At the GFN1-xTB (tight binding) level, ordered InP₀.₆As₀.₄ in #119 shows a bulk modulus B of 62 GPa.

According to PBE+U, CsNaMnO₂ in #66 has a formation enthalpy of -1.6 eV/atom.

At the DFT (LDA) level, dihafnium sulfide (Hf₂S) in #194 shows an average volume per atom of 18 Å3/atom.

At the DFT (PBEsol) level, Sc₄InGaN₆ in #8 shows an effective mass of electrons of 0.42 m_e.

According to SevenNet-0+D3(BJ) (machine-learned potential), CdZnTe2 in R3m (-1.5% biaxial strain in the (0001) plane) has an average volume per atom of 31 Å3/atom.

According to DFT (PBEsol), CaZn₅ in #191 has a N(E) within ~0.2 eV of EF of 0.335 states/eV per atom and a m.p. of 974.6 K. When it is measured, the melting point is 968 K.

According to DFT (PBE), Nb₂CSn MAX phase has a formation enthalpy of -0.5 eV/atom.

At the PET-OMAD-S (machine-learned potential) level, PtCoO₂ delafossite ((112̄0) in-plane biaxial strain of +1.5%) shows an average volume per atom of 10 Å3/atom.

According to DFT (LDA), elemental sulfur (S) in #154 has an average volume per atom of 21 Å3/atom. Experiment gives S (Fddd) a volume of 25.52 Å³/atom (diffraction).

At the DFT (PBE) level, orthorhombic barium dibromide shows a crystallographic density Dx of 4.640 g/cc, a mean nearest-neighbour distance of 3.299 Å, a unit-cell parameter a of 8.363 Å, a lattice parameter b of 5.061 Å, a c-axis lattice parameter of 10.05 Å and an average distance from the Br site to its first coordination shell of 3.335 Å. In experiments on it, the density is 4.781 g/cm³ (C23) and a = 8.276, b = 4.956, c = 9.919 Å (quoted from Brackett et al., on the paper's own axes).

At the hybrid DFT (HSE06) level, spinel MnIn₂O₄ ((001) in-plane biaxial strain of -0.75%) shows a calculated direct band gap of 2.124 eV and a largest local magnetic moment (spin contribution) of 4.145 Bohr magnetons.

At the DFT (r2SCAN) level, In₄GaAlN₆ in #8 shows a calculated direct band gap of 1.007 eV.

According to DFT (LDA), L11 NiCu (uniaxial [11̄00] strain of -2.4%, laterally clamped) has a mean nearest-neighbour distance of 2.397 Å, a d_min(Cu–first shell) of 2.397 Å and a distance from Cu to its farthest first-shell neighbor of 2.448 Å.

According to SCAN, a sheet of SnI2 has an E_vac − E_VBM of 6.0 eV.

At the DFT (PBE) level, La₂Ag₄SnGa in #166 shows a N(E) within ~0.2 eV of EF of 0.288 states/eV per atom.

According to MACE-MPA-0 (machine-learned potential), TlGaTe2 in I4/mcm (-4.5% uniaxial strain along [001], other dimensions held) has a strain energy of 14.27 meV/atom and a uniaxial stress (tension positive) of -3.097 GPa.